formula, symmetry, case, experiment, method, remark, result
MgIrP, P-6m2, -, -, optB88-vdW, -, electronic DOS in a window of about ±0.2 eV centered on the Fermi energy 0.487 states/eV per atom
NaIn2I2Cl, C2/c, -, -, r2SCAN meta-GGA, -, formation energy per atom -1.08 eV/atom
zinc germanium dinitride, R-3m, +2% biaxial strain in the (10-10) plane, "unstrained ZnGeN2 (orthorhombic, Pna21): band gap = 3.3 eV", BLYP, -, calculated minimum vertical band gap 0.680 eV
4H-germanium, P63/mmc, -, -, DFT-LDA, -, min. optical phonon freq. at Γ (imag. as negative) 47.60 1/cm
ScCu2NiB, P4/mmm, -, -, HSE06 hybrid DFT, -, electronic DOS in a window of about ±0.2 eV centered on the Fermi energy 0.330 states/eV per atom
NiCo2Pt, P4/mmm, -, -, optB88-vdW, -, magnetization M 1.15 μB/atom
Ti2N2O, I4/mmm, -, -, WC, -, atomic volume 14.0 Å³ per atom
LaPt4Ag, P-6m2, -, -, AM05+SOC, -, electronic DOS in a window of about ±0.2 eV centered on the Fermi energy 0.716 states/eV per atom
NiAg5, Cmmm, -0.75% biaxial strain in the (001) plane, -, EAM (force field), -, atomic volume 16.2 Å³ per atom
V6NbMo, Amm2, -, -, MACE-MPA-0 (machine-learned potential), -, formation energy per atom -0.01 eV/atom
BaCuP, P63/mmc, -, -, optB88-vdW, -, electronic DOS in a window of about ±0.2 eV centered on the Fermi energy 0.112 states/eV per atom
SrCaAuAg, F-43m, -, -, DFT-LDA, -, electronic DOS in a window of about ±0.2 eV centered on the Fermi energy 0.670 states/eV per atom; average v_F 6.237 10⁵ m/s
Ta4AlW5, P4/mmm, +0.5% biaxial strain in the (001) plane, -, EAM (force field), -, min. optical phonon freq. at Γ (imag. as negative) 47.62 1/cm
Mg3VRh4, R-3m, -, -, SCAN, -, calculated band gap 0.00 eV
Na2Li2HfO4, C2/m, -, -, r2SCAN meta-GGA, without LO-TO splitting, ω_max(Γ) 644 1/cm
Cs2NaCaF6, Fm-3m, at 6 GPa, -, DFT (PBEsol), -, min. optical phonon freq. at Γ (imag. as negative) 42.58 1/cm
HgIn4As4Se, R3m, on the lattice of HgIn4As4S, -, r2SCAN meta-GGA, -, min. optical phonon freq. at Γ (imag. as negative) 19.55 1/cm
rubidium hexafluoridobromate(V), R-3m, +3% biaxial strain in the (10-10) plane, -, r2SCAN meta-GGA, -, min. optical phonon freq. at Γ (imag. as negative) -33.57 1/cm
Zn4S2SeTe, Pm, -, -, PET-OMat-S (machine-learned potential), -, formation energy per atom -0.67 eV/atom
Ti4NbCo, P4/mmm, +4.5% shear strain between [001] and [100], -, HSEsol, -, electronic DOS in a window of about ±0.2 eV centered on the Fermi energy 0.763 states/eV per atom; spin polarization P close to the Fermi level 2.60 %; largest on-site spin moment 1.529 Bohr magnetons; E_strain 6.828 meV atom⁻¹; shear stress τ 3.042 GPa
V4Au2CN, P-3m1, -, -, r2SCAN meta-GGA, -, ρ(300 K) 29.2 micro-ohm cm
copper trifluoride, C2/m, "-2.4% biaxial strain in the (001) plane, other dimensions held", -, rVV10, -, min. optical phonon freq. at Γ (imag. as negative) 152.3 1/cm
Al4PAs2Sb, R3m, +3% uniaxial strain along [0001], -, SCAN, -, E_strain 8.270 meV atom⁻¹; applied uniaxial stress (σ > 0 for tension) 3.953 GPa
CaAuAg, Imm2, -, -, DFT (PBEsol), -, electronic DOS in a window of about ±0.2 eV centered on the Fermi energy 0.345 states/eV per atom; Hill-averaged shear modulus G_H 18.24 GPa; modulus of elasticity (Hill average) 50.35 GPa; Poisson's ratio ν_H in the Hill approximation 0.380; polycrystalline longitudinal sound velocity 3.289 km/s; shear sound speed (polycrystalline) 1.447 km/s
Y5GaN6, P2/m, -, -, HSE06 hybrid DFT, -, crystallographic density D_x 6.005 g cm⁻³; average nearest-neighbour interatomic distance 2.344 Å; lattice parameter a 5.928 Å; cell parameter along the b axis 3.371 Å; c 8.282 Å; β angle of the conventional unit cell 91.49 degrees
BeAg2GeS4, I-42m, -, -, MS1, -, harmonic mean of the directional hole effective masses 0.469 m_e
AgCoPd2As2, P-4m2, on the lattice of RhCoPd2As2, -, AM05, -, electronic DOS in a window of about ±0.2 eV centered on the Fermi energy 0.691 states/eV per atom; spin polarization P close to the Fermi level 7.78 %; largest on-site spin moment 0.791 Bohr magnetons
pyrite-type zinc dioxide, -, -3% biaxial strain in the (001) plane, "ZnO2 (Pa-3): band gap = 4.6 eV (nanostructure, optical absorption)", HSE06 hybrid DFT, -, calculated band gap 4.37 eV
SrPdAs, P63/mmc, -, -, MS-B86bl, -, formation energy per atom -0.98 eV/atom
Mg2ZrIn, P4/mmm, -, -, DFT (PBEsol), -, second-order elastic constant C13 39.71 GPa; second-order elastic constant C33 116.8 GPa; second-order elastic constant C44 58.04 GPa; Drude plasma energy ħω_p averaged over directions 3.931 eV; in-plane Drude plasma frequency 3.969 eV; Drude plasma energy ħω_p along the c axis 3.854 eV
SnSi5C2, Amm2, -, -, PET-OMAD-S (machine-learned potential), -, min. optical phonon freq. at Γ (imag. as negative) 86.81 1/cm
α-TiCu4, -, -, -, r2SCAN meta-GGA, -, atomic volume 12.3 Å³ per atom